Task: estimate the DFT (PBEsol) result for MgHg3RhNi (space group C2/m) (at 12 GPa).
Answer: density of states within about 0.2 eV of the Fermi level 0.405 states/eV per atom

Q: What does r2SCAN meta-GGA give for PdTe₂ (space group Pnnm) (with the lattice vectors of NiTe₂)?
A: The density of states within about 0.2 eV of the Fermi level is 0.502 states/eV per atom.

Q: What does r2SCAN+D3(BJ)-ATM give for SrMgCuSi₂ (space group I-4m2)?
A: The density of states within about 0.2 eV of the Fermi level is 0.222 states/eV per atom.

Task: estimate the DFT-LDA result for MgZr₃ (space group I4/mmm) (-1.5% (001) biaxial strain) (remark: doubtful: the average over energy may be far from the value at the Fermi level itself, and can even change the other way).
Answer: density of states within about 0.2 eV of the Fermi level 0.822 states/eV per atom

Q: What does HSE12 give for CuMnAs (space group P4/nmm) (remark: not the ground state; doubtful: it relaxed to a cell whose proportions differ from the given one's by over 8%)?
A: The density of states within about 0.2 eV of the Fermi level is 0.105 states/eV per atom, the spin polarisation near the Fermi level is 13.78 % and the largest spin moment on one atom is 4.608 μB.
When CuMnAs (tetragonal Cu2Sb type, P4/nmm) is measured, the ordered moment is 3.6 μB (film, for Mn, 300 K, neutron diffraction).

Task: estimate the HISS result for Ti4Al3 (space group P6/mmm) (+1.5% shear strain between [1-100] and [0001]).
Answer: density of states within about 0.2 eV of the Fermi level 0.357 states/eV per atom, energy relative to the unstrained cell 1.252 meV/atom and shear stress 1.675 GPa

Task: estimate the revTPSS result for LaRuRh₂B (space group P4/mmm).
Answer: density of states within about 0.2 eV of the Fermi level 0.705 states/eV per atom

Task: estimate the r2SCAN meta-GGA result for Y₂Pt₃AuAl₂ (space group P3m1) (with the lattice vectors of Y₂Pt₃NiAl₂).
Answer: density of states within about 0.2 eV of the Fermi level 0.487 states/eV per atom

Q: What does HSE06 hybrid DFT give for B2 PdIn (+1.6% uniaxial strain parallel to [110])?
A: The density of states within about 0.2 eV of the Fermi level is 0.265 states/eV per atom, the mean Fermi velocity is 12.96 10⁵ m/s, the energy relative to the unstrained cell is 2.059 meV/atom and the uniaxial stress, positive in tension is 1.943 GPa.

Task: estimate the DFT-LDA result for Hf2InC MAX phase (space group P63/mmc).
Answer: density of states within about 0.2 eV of the Fermi level 0.254 states/eV per atom

Task: estimate the HSE12+SOC result for Y₂NBi (space group P4/nmm) ((110)-plane biaxial strain: +2%, cell clamped out of plane).
Answer: density of states within about 0.2 eV of the Fermi level 0.025 states/eV per atom, energy relative to the unstrained cell 10.77 meV/atom and mean in-plane stress, positive in tension 3.532 GPa

Q: What does DFT (PBEsol) give for Zr₃NiPdCuAl₃ (space group P-6)?
A: The density of states within about 0.2 eV of the Fermi level is 0.601 states/eV per atom, the shear modulus (Hill average) is 59.65 GPa, the Young's modulus (Hill average) is 157.0 GPa, the elastic constant C11 is 214.7 GPa, the elastic constant C12 is 83.97 GPa and the elastic constant C13 is 127.6 GPa.

Task: estimate the DFT-LDA result for ScAl₂B₆ (space group P6/mmm).
Answer: density of states within about 0.2 eV of the Fermi level 0.184 states/eV per atom

Task: estimate the vdW-DF-C09 result for Nb3CN2 (space group I4/mmm).
Answer: density of states within about 0.2 eV of the Fermi level 0.473 states/eV per atom

Task: estimate the AM05 result for D019 MoIr₃.
Answer: density of states within about 0.2 eV of the Fermi level 0.575 states/eV per atom

Q: What does optB88-vdW give for Cu8PdPt (space group P4/m) (remark: doubtful)?
A: The density of states within about 0.2 eV of the Fermi level is 0.379 states/eV per atom.